Calculated properties

| formula | space group | case | functional | remark | result | lab value |
|---|---|---|---|---|---|---|
| black P | Cmce | Si on P's site | hybrid DFT (HSE06) | - | acceptor ionization energy (0/-) 0.02 eV; E_c − ε(0/-) 0.51 eV | - |
| AgSrTeF | P4/nmm | - | HSE06 + spin-orbit coupling | - | σ_a/τ (undoped, 900 K) 2.4e-05 ×10¹⁸ per Ω m s; ratio of c-axis electrical conductivity to relaxation time at 900 K without doping 1.2e-05 ×10¹⁸ per Ω m s | - |
| ZnCu₂GeSe₂S₂ | Fmm2 | - | GW (G0W0 from r2SCAN) | - | calculated band gap 1.11 eV | ZnCu2GeSe2S2 (alloy, I-4): band gap = 1.69 eV (film, external quantum efficiency edge) |
| stannite-type SnMgCu₂Se₄ | - | mobile holes (h⁺) | HSE06 + spin-orbit coupling | - | thermopower S with 1e+18 carriers/cm³ at 300 K 510 μV K⁻¹; thermopower S with 1e+19 carriers/cm³ at 300 K 315 μV K⁻¹; thermopower S with 1e+20 carriers/cm³ at 300 K 144 μV K⁻¹; thermopower S with 1e+21 carriers/cm³ at 300 K 60 μV K⁻¹ | - |
| SrIrTeO6 | P312 | - | DFT (r2SCAN) | - | root-mean-square displacement of Sr along one axis at 298 K 0.086 Å; root-mean-square displacement of Ir along one axis at 298 K 0.065 Å; root-mean-square displacement of Te along one axis at 298 K 0.066 Å; root-mean-square displacement of O along one axis at 298 K 0.090 Å | - |
| cobalt bromide (CoBr₃) | C2/m | - | DFT (r2SCAN) | - | Weiss constant θ 105 K | - |
| 2D heterostructure Bi₂Te₂Se/In2Se3-tet | - | - | HSE06 with a spin-orbit shift | - | calculated energy gap of the bottom layer 1.504 eV; calculated energy gap of the top layer 0.506 eV | - |
| intermetallic Ba₆Rh₂Pd | P3̄1m | - | DFT (r2SCAN) | - | minimum barium–rhodium bond distance d_min 3.07 Å; minimum barium–palladium bond distance d_min 3.27 Å | - |
| La2MnPt9 | P4/mmm | - | DFT (r2SCAN) | - | Mn-site V_zz -0.34 ×10²¹ V/m²; asymmetry parameter η of the Mn EFG tensor 0.27 | - |
| ZnCr₄GeC₂ | P6̄m2 | - | DFT (r2SCAN) | - | Weiss constant θ -429 K | - |
| dolomite CaMgC₂O₆ | - | Ca self-interstitial, under the most favorable growth conditions for the defect | r2SCAN with HSE06 band edges | further charges may be stable | formation energy in the +2 charge state with the Fermi level at the valence band maximum -2.08 eV; formation energy in the +1 charge state with the Fermi level at the valence band maximum 1.71 eV; formation energy in the 0 charge state with the Fermi level at the valence band maximum 6.06 eV | - |
| VCo2Ga on β-Ga2O3(001) | - | - | DFT (r2SCAN) | - | interfacial energy per unit area (γ_int) 1.80 J/m2 | - |